Simulation summary

GLLB-SC run on MgZn₃Hg₂Te₆ (space group C2), ε_biax = +1.6% in the (001) plane, all other strains zero finished: computed min. direct gap = 1.050 eV
r²SCAN run on Ta2Co (space group I4/mcm), -0.8% uniaxial strain along [001] finished: atomic volume = 15.3 Å3/atom; vs measured: unstrained Ta2Co (I4/mcm): volume 15.49 Å³/atom (diffraction)